GGA-PBEsol run on delta-MoN (P6_3mc), neutral N vacancy (site 2 of 2), simulation box of 32 atoms finished: average outward breathing displacement of the defect's nearest neighbours = 0.031 Å, displacement d_max of the most displaced host atom = 0.103 Å
SevenNet-0 (machine-learned potential) run on KNaBi8O12I2 (Immm) finished: highest zone-center phonon frequency of the computed cell = 627.2 cm^-1
HSE06@PBE run on Mg3P2 (P-3m1) finished: calculated band gap E_g = 1.87 eV; vs measured: Mg3P2 (Ia-3): band gap = 1.6 eV (approximate value)
DFT-LDA run on TiMo6 (C2/m), (110) facet, 8.6 Å slab finished: work function φ = 4.56 eV
r²SCAN run on Ag2GeO3 (Pmmn), (100) facet, 9.1 Å slab finished: surface energy γ = 0.69 J/m²
GGA-PBEsol run on AgCrSe2 (R3m), (11-20) facet, 3.8 Å slab finished: work function φ = 5.01 eV
HSEsol run on Mg2CdZn2S5 (R3m), (11-20) facet, 7.9 Å slab finished: calculated band gap E_g = 3.52 eV
PW91 run on CsRb, (010) film, about 13 Å thick (on the ordered crystal's own axes), with Ba for the outermost Cs finished: average DOS within approximately ±0.2 eV of the Fermi level = 1.482 states/eV per atom
GGA-PBEsol run on B2 ScRh (Pm-3m), neutral Rh vacancy, 32-atom cell finished: maximum site-projected spin moment = 0.029 μB
rev-vdW-DF2 run on SnPtS2Se2 (Pm), 2D sheet, N = 2 layers (remark: doubtful) finished: ionization potential = 5.43 eV
rVV10 run on TiVSi4 (Amm2), (010) facet, 8.6 Å slab finished: average DOS within approximately ±0.2 eV of the Fermi level = 0.565 states/eV per atom
BLYP run on Li4CdP2 (R-3m), (11-20) surface, 8.7 Å film finished: calculated direct band gap = 1.172 eV
r2SCAN+rVV10 run on WSSe (Cm), sheet, 1 layer finished: calculated band gap E_g = 1.92 eV; vs measured: WSSe (P3m1): optical gap = 1.9 eV (film, 1 layer, 0 K, photoluminescence)
SevenNet-l3i5 (machine-learned potential) run on ordered In0.5Al0.5N (P3m1), (11-20) facet, 6.7 Å slab finished: surface energy γ = 1.23 J/m²
GGA-PBE run on Al3Ga3As4Sb2 (Cm) finished: electron band mass = 0.05 m_e
SevenNet-0 (machine-learned potential) run on CuBS2 (I-42d), neutral Cu vacancy, vs. pure elements, 32 atoms/cell finished: energy of formation = 0.10 eV
PBE+D3(BJ) run on WMo3Se3S3Te2 (Pm), neutral Se vacancy (site 3 of 3), 24-atom cell finished: average outward breathing displacement of the defect's nearest neighbours = -0.033 Å, displacement d_max of the most displaced host atom = 0.046 Å
GGA-PBEsol run on ZnTe (F-43m), (110) surface, 17.5 Å film finished: electron affinity = 3.85 eV; vs measured: ZnTe (zincblende, F-43m): electron affinity = 3.53 eV (300 K)
optB88-vdW run on ordered BeSe0.75S0.25 (P-43m) (remark: doubtful) finished: highest zone-center phonon frequency of the computed cell = 824.7 cm^-1
GGA-PBEsol run on Ge3N4 (I-43d), O incorporated on the N sublattice, 1/16 substitution finished: length of lattice vector a = 6.848 Å, ⟨d⟩ from the doped site to its 3 NNs = 1.932 Å, change in average atomic volume = 1.780 %
DFT-LDA run on NaTl-type LiZn (Fd-3m), (111) facet, 3.6 Å slab finished: calculated band gap E_g = 0.00 eV
GGA-PBE run on RbYS2 (R-3m), (11-20) facet, 4.1 Å slab finished: calculated direct band gap = 2.973 eV
GGA-PBE run on CoNiAs2 (P-3m1), (11-20) facet, 5.4 Å slab finished: mean nearest-neighbor separation = 2.302 Å, z_max − z_min of the slab's atomic positions = 3.667 Å, min. internuclear distance = 2.255 Å
GGA-PBE run on dhcp Co (P6_3/mmc), (0001) facet, 6.1 Å slab finished: mean nearest-neighbor separation = 2.454 Å, z_max − z_min of the slab's atomic positions = 3.972 Å, min. internuclear distance = 2.454 Å